{"formula": "PdAuGa4", "sg": "P4/mmm", "xc": "r2SCAN", "D(E_F) with spin-orbit interaction [per eV per atom]": 0.35}
{"formula": "Lu2O3", "sg": "Ia-3", "lab value": "band gap = 5.5 eV (optical edge), band gap = 5.79 eV (optical spectra)", "xc": "GW (G₀W₀@r2SCAN)", "theoretical smallest direct gap [eV]": 5.90, "quasiparticle weight at the valence band maximum": 0.78, "quasiparticle renormalization factor Z at the CBM": 0.85, "theoretical band gap with SOC [eV]": 5.70, "theoretical minimum direct band gap with spin-orbit coupling [eV]": 5.70}
{"formula": "orthorhombic NiSi₃Sr₂", "sg": "Fmmm, #69", "xc": "r2SCAN", "interband ε_2 at 0.5 eV": 38, "interband ε_2 at 0.75 eV": 31, "interband ε_2 at 1 eV": 12, "interband ε_2 at 1.25 eV": 9.5, "interband ε_2 at 1.5 eV": 11, "interband ε_2 at 2 eV": 9.0}
{"formula": "orthorhombic Br₄CdCsRb", "sg": "Ama2, #40", "xc": "r2SCAN+SOC", "band gap E_g including spin-orbit coupling (r2SCAN) [eV]": 3.95}
{"formula": "hexagonal As₃Sc₇", "sg": "P6₃mc, #186", "xc": "r2SCAN", "formation energy [eV atom⁻¹]": -0.99}
{"formula": "2H-barium manganite", "sg": "P6₃/mmc, #194", "xc": "r2SCAN+U", "electric field gradient V_zz at Ba [×10²¹ V/m²]": 10.4, "(V_xx − V_yy)/V_zz at the Ba site": 0.00, "absolute value of the nuclear quadrupole coupling constant of barium [MHz]": 59.4, "position of the highest-frequency peak in the barium NQR spectrum [MHz]": 29.7, "electric field gradient V_zz at Mn [×10²¹ V/m²]": -1.94, "(V_xx − V_yy)/V_zz at the Mn site": 0.00}
{"formula": "monoclinic silver indium molybdate", "sg": "C2, #5", "xc": "r2SCAN", "spontaneous magnetization [T]": 0.00}
{"formula": "MgTa2Co3Sb3", "sg": "Cc", "xc": "r2SCAN", "energy above hull (E_hull) [meV per atom]": 0.0, "energy of cohesion [eV atom⁻¹]": 4.74, "mass per unit volume [g cm⁻³]": 9.85, "DFT+SOC formation energy [eV atom⁻¹]": -0.356}
{"formula": "La2AsS", "sg": "R-3m", "xc": "r2SCAN+rVV10", "bulk modulus [GPa]": 78}
{"formula": "monoclinic Al₆GeHf₂", "sg": "C2/m, #12", "xc": "r2SCAN", "interband ε_2 at 3 eV": 21, "interband ε_2 at 5 eV": 8.4}
{"formula": "tetragonal PtSi₃Y", "sg": "I4mm, #107", "xc": "r2SCAN", "minimum platinum–silicon bond distance d_min [Å]": 2.36, "minimum yttrium–silicon bond distance d_min [Å]": 3.10}
{"formula": "hexagonal B₂Os₃Pu", "sg": "P6/mmm, #191", "xc": "r2SCAN", "total magnetic moment per atom [Bohr magnetons per atom]": 0.00}